Ba2YBiO6 [R-3]
functional: r²SCAN
volume: 15.9 Å³ per atom
observed: Ba2YBiO6 (Fm-3m): volume = 15.73 Å³/atom (diffraction)

Fr2MgH4 [C2/m]
functional: r2SCAN+rVV10
volume: 24.0 Å³ per atom